Q: What does LDA give for AlLaPAs (P3m1, trigonal) (in the InAlPAs lattice) (remark: without LO-TO splitting)?
A: The maximum zone-center phonon frequency (no LO-TO splitting) is 433 1/cm.

Task: estimate the PBE result for SbAlPAs (R3m) (remark: without LO-TO splitting).
Answer: maximum zone-center phonon frequency (no LO-TO splitting) 468 1/cm

Q: What does PBEsol give for ScInN2 (R-3m) (+1.2% biaxial strain in the (0001) plane) (remark: without LO-TO splitting)?
A: The maximum zone-center phonon frequency (no LO-TO splitting) is 566 1/cm.

Task: estimate the PBEsol result for ordered In0.5Ga0.5P (P3m1, trigonal) (ε_biax = +1.2% in the (0001) plane) (remark: without LO-TO splitting).
Answer: maximum zone-center phonon frequency (no LO-TO splitting) 348 1/cm
When unstrained In0.5Ga0.5P (alloy, F-43m) is measured, the highest zone-centre phonon is 372 cm⁻¹ (infrared transmission).

Task: estimate the PBEsol result for ZnMn (Pm-3m, cubic) (remark: not the ground state; without LO-TO splitting).
Answer: maximum zone-center phonon frequency (no LO-TO splitting) 251 1/cm

Q: What does PBEsol give for anatase-type zirconium(IV) oxide (ε_biax = +1.5% in the (001) plane) (remark: without LO-TO splitting)?
A: The maximum zone-center phonon frequency (no LO-TO splitting) is 582 1/cm.
In the lab, unstrained ZrO2 (monoclinic, P21/c) shows a highest zone-centre phonon of 757 cm⁻¹ (highest Raman-active mode, Raman spectroscopy).

Q: What does SevenNet-l3i5 (machine-learned potential) give for NiCoRuSi6 (P3m1, trigonal) (remark: without LO-TO splitting)?
A: The maximum zone-center phonon frequency (no LO-TO splitting) is 406 1/cm.

Q: What does PBEsol give for ZnCdMg2O4 (P4/mmm, tetragonal) (remark: without LO-TO splitting)?
A: The maximum zone-center phonon frequency (no LO-TO splitting) is 554 1/cm.

Q: What does PET-MAD-S 1.6+D3(BJ) (machine-learned potential) give for Al3PAsSb (Cm) (remark: without LO-TO splitting)?
A: The maximum zone-center phonon frequency (no LO-TO splitting) is 414 1/cm.

Q: What does PET-MAD-S 1.6 (machine-learned potential) give for half-Heusler CuMgSb (ε_biax = -0.75% in the (001) plane) (remark: without LO-TO splitting)?
A: The maximum zone-center phonon frequency (no LO-TO splitting) is 219 1/cm.

Task: estimate the rigid-ion Morse (force field) result for ordered Mg0.5Zn0.5O (P-4m2, tetragonal) (ε_biax = +1% in the (001) plane) (remark: without LO-TO splitting).
Answer: maximum zone-center phonon frequency (no LO-TO splitting) 596 1/cm

Task: estimate the PBEsol result for a freestanding sheet of Al2BN3 (remark: without LO-TO splitting).
Answer: maximum zone-center phonon frequency (no LO-TO splitting) 1148 1/cm

Task: estimate the MACE-MPA-0 (machine-learned potential) result for SnAg4 (Ccce, orthorhombic) (remark: without LO-TO splitting).
Answer: maximum zone-center phonon frequency (no LO-TO splitting) 161 1/cm

Q: What does PBEsol give for AlSb (Pmmn) (-1.6% biaxial strain in the (100) plane) (remark: without LO-TO splitting)?
A: The maximum zone-center phonon frequency (no LO-TO splitting) is 240 1/cm.
Measurements on unstrained AlSb (F-43m) find a highest zone-centre phonon of 319 cm⁻¹ (infrared reststrahlen reflectivity).

Task: estimate the PET-OMat-S (machine-learned potential) result for MoTiN2 (P-3m1, trigonal) (remark: without LO-TO splitting).
Answer: maximum zone-center phonon frequency (no LO-TO splitting) 562 1/cm

Q: What does rev-vdW-DF2 give for B3N2Sb (P31m, trigonal) (remark: without LO-TO splitting)?
A: The maximum zone-center phonon frequency (no LO-TO splitting) is 1106 1/cm.